Calculations on WNi6Al intermetallic (P4/mmm, #123) with RPBE yield a RPBE ΔE_ads(*H) of -0.55 eV.

Calculations on gadolinium bromide tungstate (P-1, #2) with r2SCAN+U (remark: the magnetic order is undecided) yield a max. atomic moment of 6.87 Bohr magnetons, a spontaneous magnetization of 0.00 T and an energy gain of the FM state over the most stable alternative spin configuration of 0.0 meV per magnetic atom.

With r2SCAN, we obtain for zircon-type ZrSiO4 a D_calc of 4.63 g/cm^3, a decomposition energy (negative if stable) of -40 meV/atom and a cohesion energy of 7.04 eV/atom. Measurements on it find a density of 4.7 g/cm³ (zircon, mineral).

With r2SCAN, we obtain for BiInTeO6 (2-1-14) (P-31c, #163) a surface formation energy of 0.92 J/m^2.

With PBEsol, we obtain for strontium niobium oxide (SrNb4O6) (P4/mmm, #123) a total magnetic moment per atom of 0.00 μB per atom.

Calculations on Ti2TaTl intermetallic (P4/mmm, #123) with r2SCAN yield a D_calc of 10.77 g/cm^3, a decomposition energy (negative if stable) of 18 meV/atom, a cohesion energy of 4.86 eV/atom and a DOS(E_F) of 0.74 per eV per atom.

Calculations on InGa3O6 (P-1) with r2SCAN+rVV10 yield a D_calc of 6.19 g/cm^3, a decomposition energy (negative if stable) of 16 meV/atom and a cohesion energy of 4.96 eV/atom.

With r2SCAN+rVV10, we obtain for N6SO2 (C2/c, #15) a formation energy per atom of 0.17 eV/atom.

Calculations on ZrGeTe (P4/nmm) with PBEsol yield an atomic volume of 21.1 Å^3/atom. Experimentally, it has a volume of 21.42 Å³/atom (diffraction).

With r2SCAN+U, we obtain for Sr8Y3Cu8ScNb4O32 (P1, #1) a total magnetic moment per atom of 0.00 μB per atom.

With r2SCAN, we obtain for ScMg3Zn4 intermetallic (P4/mmm, #123) an elastic shear modulus of 38 GPa and a Young's modulus (Y) of 95 GPa.

Calculations on the (111) surface plane of TiCdAl2 intermetallic (P4/mmm, #123) with r2SCAN yield a workfunction of 4.49 eV.

Calculations on V5Ge (P42/mmc) with revTPSS yield a calculated bandgap energy of 0.00 eV.

Calculations on TiGeO4 (Cmmm, #65) with r2SCAN+rVV10 yield a total magnetic moment per atom of 0.00 μB per atom.

With LDA, we obtain for a dilute solid solution of bismuth in FeSi-type cobalt monosilicide a solution energy of Bi relative to its pure element of 3.52 eV, a Bi dissolution enthalpy under solute-saturated conditions of 3.52 eV and a lattice volume change per dissolved bismuth atom of 13.2 Å3.

Calculations on a neutral Cd-site vacancy in copper cadmium indium selenide (CuCd2InSe4) (I-42m, #121) (in the cadmium-rich limit) with r2SCAN yield a formation energy of 2.18 eV.